First-principles data

La₄PI₅ (C2/c) was studied in r2SCAN+rVV10, where its computed bandgap equals 0.00 eV. CsMgFeTe3 (Cmcm) was studied in HSE06 hybrid DFT, where its computed bandgap equals 1.40 eV. Within r2SCAN+D4, HfMoO4(TeO3) (P1) is found to have a computed bandgap of 3.92 eV. Within r2SCAN meta-GGA, IrCsS₂ (P6₃/mmc) is found to have a computed bandgap of 1.47 eV. LiBSe2 (I-42d) was studied in HSE06 hybrid DFT, where its computed bandgap equals 2.81 eV. Within r2SCAN+rVV10, CoRh₂Sb (I4/mmm) is found to have a computed bandgap of 0.00 eV. Within HSE06 hybrid DFT, AlLiGe₂P₄ (I-4) is found to have a computed bandgap of 2.00 eV. InCuCs₂Cl₆ (P-6m2) was studied in r2SCAN+rVV10, where its computed bandgap equals 0.49 eV. TiSc₂O₂S₂ (P6₃/mmc) was studied in r2SCAN meta-GGA, where its computed bandgap equals 0.25 eV. VMgTlO₄ (R3) was studied in an optimally tuned hybrid with spin-orbit coupling, where its computed bandgap equals 5.25 eV. BiAuNa₂ (Cmcm) was studied in r2SCAN meta-GGA, where its computed bandgap equals 0.56 eV. KF (Fm-3m) was studied in r2SCAN0, where its computed bandgap equals 9.49 eV. Experimentally, KF (Fm-3m) has a band gap of 11.0 eV (rock-salt, approximate). Within PBE0, FeSbO4 (I41md) is found to have a computed bandgap of 3.60 eV. Within HSE06 hybrid DFT, Zr5Ir5Bi3Sb2 (Imm2) is found to have a computed bandgap of 1.55 eV. Within HSE06 hybrid DFT, BiLa₃Se₃ (R3c) is found to have a computed bandgap of 0.85 eV. Within HSE06 hybrid DFT, Hg₃AsSe₄I (P6₃mc) is found to have a computed bandgap of 2.07 eV. In experiments on Hg3AsSe4I (P63mc), the band gap is 2.13 eV (optical absorption). Within HSE06 hybrid DFT, TlSe-type InTe is found to have a computed bandgap of 0.35 eV. As measured, InTe (I4/mcm) has a band gap of 0.22 eV (polycrystal, optical absorption). CuZnO₂H₂F₂ (Fdd2) was studied in HSE06 hybrid DFT, where its computed bandgap equals 3.91 eV. CrU₄Si₃ (I4/mcm) was studied in r2SCAN meta-GGA, where its computed bandgap equals 0.00 eV. Within HSE06 hybrid DFT, HfZn₂Ca₂N₄ (C2/m) is found to have a computed bandgap of 2.44 eV. Within HSE06 hybrid DFT, PaO₂I (Cmcm) is found to have a computed bandgap of 2.72 eV. SnInAgSe₄ (I-4) was studied in HSE06 hybrid DFT, where its computed bandgap equals 1.56 eV. As measured, SnInAgSe4 (tetragonal) has a band gap of 0.94 eV. SrMgSi2N4 (P-62c) was studied in r2SCAN meta-GGA, where its computed bandgap equals 2.06 eV. Within r2SCAN meta-GGA, BaSrTiO4 (Cmcm) is found to have a computed bandgap of 4.27 eV. Mg₃Li₄GeAs₂ (P3m1) was studied in HSE06 hybrid DFT, where its computed bandgap equals 1.00 eV. Within HSE06 hybrid DFT, KCsF₂ (Fd-3m) is found to have a computed bandgap of 7.47 eV. Within an optimally tuned hybrid with spin-orbit coupling, double perovskite Ba₂NaIO₆ is found to have a computed bandgap of 5.49 eV. Within r2SCAN meta-GGA, AlLiSi₂O₆ (P2₁2₁2) is found to have a computed bandgap of 5.72 eV. Within HSE06 hybrid DFT, CsCo2O4 (I-4) is found to have a computed bandgap of 2.49 eV. GeO2 (P41212) was studied in HSE06 hybrid DFT, where its computed bandgap equals 5.43 eV. When GeO2 (rutile, P42/mnm) is measured, the band gap is 4.68 eV. Within r2SCAN meta-GGA, Mn₂NaAs₂ (P4/nmm) is found to have a computed bandgap of 0.00 eV. Within r2SCAN meta-GGA, Na4GeO4 (I-42m) is found to have a computed bandgap of 3.49 eV.